Simulation summary

According to PBEsol, F6Li2Pb (P-31m, #162) (remark: doubtful) has a directionally averaged hole effective mass (harmonic mean) of 5.757 m_e.

At the r²SCAN level, BeLiSb (P4/nmm, #129) shows a cell volume per atom of 17.0 Å3/atom. In experiments on BeLiSb (P63mc), the volume is 16.78 Å³/atom (diffraction).

According to r²SCAN, HfNb (P21/m, #11) has a cell volume per atom of 20.0 Å3/atom.

According to PBEsol, CuSnF6 (P-1) (-3% uniaxial strain along [010]) (remark: without LO-TO splitting) has a highest optical phonon frequency at Γ of 580 cm⁻¹.